DFT results

YTlTe2 (No. 166); GGA-PBEsol; theoretical smallest direct gap: 1.119 eV
MgPb2Sn2Te5 (Imm2); HSE06 hybrid DFT; theoretical smallest direct gap: 0.886 eV
α-AgGaO2, under biaxial strain of -1% in the (0001) plane; DD-r2SCANH; theoretical smallest direct gap: 3.657 eV [experiment: unstrained AgGaO2 (Pna21): band gap 2.2 eV (powder)]
ordered Ga0.5Sc0.5YN2 (No. 8); r2SCAN+rVV10; theoretical smallest direct gap: 1.702 eV
β-cristobalite-type GeO2 (No. 122), under biaxial strain of +2% in the (001) plane; DD-RSH-CAM; theoretical smallest direct gap: 8.646 eV [experiment: unstrained GeO2 (rutile, P42/mnm): band gap 4.6 eV (single crystal, spectroscopic ellipsometry)]
Na2TaBiO6 (R3), -0.8% biaxial strain in the (10-10) plane; HSE06 hybrid DFT; theoretical smallest direct gap: 3.111 eV
RbTlPdF3Br (No. 6), under biaxial strain of +1% in the (001) plane; GW (G0W0 from HSE06); theoretical smallest direct gap: 4.898 eV
Pb2SrS3 (No. 164); B1WC; theoretical smallest direct gap: 1.759 eV
Sc2BiSbSe4Te2 (No. 8); r2SCAN-L; theoretical smallest direct gap: 1.135 eV
tetradymite (Te2Bi2S) (R-3m); HISS+SOC; theoretical smallest direct gap: 0.180 eV [experiment: band gap 0.22 eV (polycrystal, from the Seebeck coefficient against temperature)]
Rb2YBiTe4 (No. 10); HSE06 hybrid DFT; theoretical smallest direct gap: 2.224 eV
MgPb3S2Se2 (No. 166); HSE06 hybrid DFT; theoretical smallest direct gap: 1.096 eV; hole mass (harmonic mean over directions): 0.205 m_e